Computed values

| Crystal | Space group | System | Functional | Remark | Result | lab value |
|---|---|---|---|---|---|---|
| Li$_{3}$Lu(BO$_{3}$)$_{2}$ | P$\bar{3}$, no. 147 | - | HSE06 | - | enthalpy of formation -2.7 eV/atom | - |
| pyrophyllite-1Tc (AlSi$_{2}$O$_{5}$(OH)) | - | - | HSE06 | - | calculated band gap 7.6 eV | - |
| PbI2 | P63/mmc | carriers: holes | a model fitted to full electron-phonon transport (PBEsol, on bands fitted to HSE06's, with spin-orbit coupling) | - | optimised power factor S²σ for hole doping (directional mean, model calibrated on full matrix elements) 2.4 μW/(cm K²) | - |
| Li$_{4}$ZnGaAl$_{2}$ | P$\bar{4}$m2, no. 115 | - | r2SCAN | - | calculated density 3.03 g/cm³; energy relative to competing phases 1 meV/atom; cohesive energy of the solid 2.51 eV/atom; Fermi-level density of states 0.16 per eV per atom | - |
| TlTaBr$_{8}$ | P$\bar{1}$, no. 2 | - | r2SCAN+rVV10 | - | min ω$_{opt}$(Γ) -7 cm⁻¹; max. Gamma-point phonon frequency (incl. LO/TO splitting) 251 cm⁻¹ | - |
| LiMgIn | Pnma, no. 62 | - | r2SCAN | - | degree of current spin polarization (negative when minority-spin dominated) 0.0 % | - |
| TaMn$_{2}$B$_{4}$ | Immm, no. 71 | - | PBEsol | - | minimum eigenvalue of the electron-phonon resistivity tensor ρ$_{e}$-ph at 300 K 11.01 micro-ohm cm; mean spin polarization of the phonon-limited electrical conductivity 40 %; absolute value of the average spin polarisation of the phonon-limited current 40 %; highest spin polarisation of the phonon-limited conductivity along any direction 57 % | - |
| SnS | P2$_{1}$/m, no. 11 | - | vdW-DF-cx | - | average volume per atom 23 Å^3/atom | SnS (Pnma): volume 24.31 Å³/atom (diffraction) |
| Rb$_{4}$MgZnO$_{4}$ | I222, no. 23 | - | G0W0 from r2SCAN | - | smallest vertical quasi-particle gap at the G₀W₀ level with an r²SCAN reference 4.86 eV; minimum direct gap minus fundamental gap from G0W0 on top of r2SCAN 0.12 eV | - |
| Rb$_{2}$S$_{3}$ | Cmc2$_{1}$, no. 36 | - | r2SCAN+rVV10 | - | average volume per atom 29 Å^3/atom | volume 30.28 Å³/atom (diffraction) |
| Ga$_{2}$Al$_{7}$ | Cmmm, no. 65 | - | r2SCAN | - | total magnetic moment per atom 0.0 μ_B/atom | - |
| Li$_{4}$Pb$_{2}$Si$_{3}$O$_{12}$ | R$\bar{3}$c, no. 167 | - | r2SCAN | - | ion-clamped dielectric constant (r²SCAN) 3.40 | - |
| Na3Li3Sc2F12 | Ia-3d | - | HSE06 | - | calculated band gap 9.4 eV | - |
| CaAuZn | Pnma, no. 62 | - | r2SCAN, for the best-conducting or the mean polarisation | above a zero of ε1 at 3.97 eV that is too damped to count | lowest plasmon energy (best-conducting or mean polarization) 8.74 eV | - |
| Ca$_{5}$Au$_{3}$ | I4/mcm, no. 140 | - | r2SCAN | - | total magnetic moment per atom 0.0 μ_B/atom | - |
| Cs$_{2}$TlBiCl$_{6}$ | Fm$\bar{3}$m, no. 225 | - | r2SCAN+rVV10 | - | total magnetic moment per atom 0.0 μ_B/atom | - |
| Hf2Ta5Ga | P4/mmm | - | r2SCAN | - | average volume per atom 19 Å^3/atom | - |
| CaBeO$_{2}$ | I$\bar{4}$2d, no. 122 | - | r2SCAN | - | total magnetic moment per atom 0.0 μ_B/atom | - |
| Ba$_{3}$CaBr$_{8}$ | P$\bar{4}$3m, no. 215 | - | r2SCAN | - | average volume per atom 37 Å^3/atom | - |
| ZnNiF$_{6}$ | R$\bar{3}$, no. 148 | - | r2SCAN+U | - | modulus of rigidity (G) 37 GPa; Young's modulus 88 GPa | - |
| KBiTi$_{2}$O$_{6}$ | R3, no. 146 | - | HSE06 | - | calculated minimum direct band gap 4.14 eV | K0.5Bi0.5TiO3 (alloy, P4mm): optical gap 3.01 eV (ceramic, direct, UV-visible) |
| SrTe$_{3}$ | P$\bar{4}$2$_{1}$m, no. 113 | - | r2SCAN+rVV10 | - | average volume per atom 33 Å^3/atom | - |
| LuAuO$_{2}$ | R$\bar{3}$m, no. 166 | - | an optimally tuned hybrid (PBE-based) | - | SR exact-exchange weight from optimal tuning 31.9 %; Wannier spread Ω of the orbital used for tuning 1.32 Å² | - |
| rocksalt RbI | Fm$\bar{3}$m, no. 225 | - | r2SCAN+rVV10 | - | total magnetic moment per atom 0.0 μ_B/atom | - |